Within BEEF-vdW, SnSSe (C2/m, monoclinic) is found to have a calculated bandgap energy of 1.00 eV. Experimentally, SnSSe (alloy, P-3m1) has a band gap of 1.59 eV (nanostructure, diffuse reflectance).
Within DFT (LDA), hexagonal K3Bi (P63/mmc, hexagonal) (under 4 GPa) is found to have a calculated bandgap energy of 0.31 eV.